Computed values

vdW-DF-C09 predicts that TiWSi4 (Amm2) (remark: doubtful: it includes the strain energy of another functional's geometry) has a formation energy from the elements of -0.3 eV per atom. LDA gives ordered ReS0.5Se1.5 (P3m1) a formation energy from the elements of -0.2 eV per atom. GGA-PBEsol gives N3 W2 Zr1 (Immm) a formation energy from the elements of -0.7 eV per atom. MACE-MPA-0 (machine-learned potential) gives ordered Cd0.25Hg0.75Te (Cm) a formation energy from the elements of -0.3 eV per atom. LDA gives beta-Si3N4 a formation energy from the elements of -1.5 eV per atom. As measured, Si3N4 (P63/m) has a formation enthalpy of -828 kJ/mol (powder, 298.15 K, fluorine combustion calorimetry). PET-MAD-S 1.6+D3(BJ) (machine-learned potential) gives HgMg3S2Se2 (Pmm2) a formation energy from the elements of -1.2 eV per atom. r²SCAN predicts that Pd1 Pt3 (Cmmm) (remark: doubtful: it includes the strain energy of another functional's geometry) has a formation energy from the elements of 0.0 eV per atom. GGA-PBEsol gives Ge3 Hf1 N8 Si1 Sn1 (Pm) (remark: doubtful: it includes the strain energy of another functional's geometry) a formation energy from the elements of -0.4 eV per atom. GGA-PBE predicts that As1 O4 Ta1 (Cmmm) has a formation energy from the elements of -2.0 eV per atom. GGA-PBE gives 6H-SiC (P63mc) (started as P63mc) a formation energy from the elements of -0.3 eV per atom. Measurements on it find a formation enthalpy of -65.2 kJ/mol (6H, 298 K). PET-OMAD-S (machine-learned potential) gives ordered Ba0.5Sr0.5Pd2As2 (C2/m) a formation energy from the elements of -0.8 eV per atom. PET-MAD-S 1.6 (machine-learned potential) gives Al1 N1 (P63/mmc) a formation energy from the elements of -1.3 eV per atom. Measurements on Al1 N1 (P63mc) find a formation enthalpy of -76.5 kcal/mol, or -1.66 eV/atom (298 K). PET-OMAD-S (machine-learned potential) predicts that Al3 Ga2 N6 Y1 (P3m1) has a formation energy from the elements of -1.1 eV per atom. GGA-PBEsol predicts that alpha-CsPbI3 has a formation energy from the elements of -1.2 eV per atom. Measurements on CsPbI3 (Pnma) find a formation enthalpy of -538.9 kJ/mol (solution calorimetry in DMSO). LDA predicts that ordered Cd0.5Hg0.5Te (P3m1) (P3m1 order with 12% unlike pairs) (remark: doubtful: it includes the strain energy of another functional's geometry) has a formation energy from the elements of -0.2 eV per atom. MS2 predicts that O4 Sc1 Ta1 (P-4m2) (remark: doubtful: it includes the strain energy of another functional's geometry) has a formation energy from the elements of -3.2 eV per atom. GGA-PBEsol predicts that C5 Si4 Ta1 (P3m1) has a formation energy from the elements of -0.1 eV per atom. LDA predicts that ordered ZnIn0.5Al1.5O4 (R-3m) has a formation energy from the elements of -2.7 eV per atom. r²SCAN gives ordered Mg0.5Zn0.5GeO2 (Cm) a formation energy from the elements of -1.6 eV per atom. r²SCAN predicts that Sn2Ge5Si (P3m1) has a formation energy from the elements of 0.1 eV per atom. MACE-MPA-0 (machine-learned potential) predicts that Ca3 Nb2 O9 Sr1 (P-3m1) has a formation energy from the elements of -2.9 eV per atom. GGA-PBEsol gives beta-RuP4 (P-1) a formation energy from the elements of -0.5 eV per atom. MACE-MPA-0 (machine-learned potential) gives Cr1 Te3 Zn2 (Imm2) a formation energy from the elements of -0.3 eV per atom. LDA predicts that cubic HfO2 has a formation energy from the elements of -3.9 eV per atom. In the lab, HfO2 (phase not stated) shows a formation enthalpy of -273.6 kcal/mol (298.15 K, combustion calorimetry). SevenNet-0 (machine-learned potential) predicts that Y2Ga2AlN5 (R3m) has a formation energy from the elements of -0.8 eV per atom. GGA-PBEsol gives Pd1 Pt1 Si2 (Pmn21) a formation energy from the elements of -0.7 eV per atom. LAK gives Ba2 Ce1 Mo1 Se6 (P4/mmm) (remark: doubtful: it includes the strain energy of another functional's geometry) a formation energy from the elements of -1.4 eV per atom. PET-OMAD-S (machine-learned potential) predicts that C3 Si2 Ta1 (P3m1) (remark: doubtful: it includes the strain energy of another functional's geometry) has a formation energy from the elements of 0.5 eV per atom. r²SCAN+rVV10 predicts that Mg1 O2 Sn1 (P4mm) (remark: doubtful: it includes the strain energy of another functional's geometry) has a formation energy from the elements of -2.0 eV per atom. r²SCAN predicts that Ag2CdTiO4 (P-3m1) (remark: doubtful: it includes the strain energy of another functional's geometry) has a formation energy from the elements of -1.3 eV per atom. GGA-PBEsol gives Al2 Nb3 Rh6 Ti1 (P-3m1) a formation energy from the elements of -0.6 eV per atom. GGA-PBE predicts that Cu5 In3 (P-6m2) has a formation energy from the elements of 0.1 eV per atom.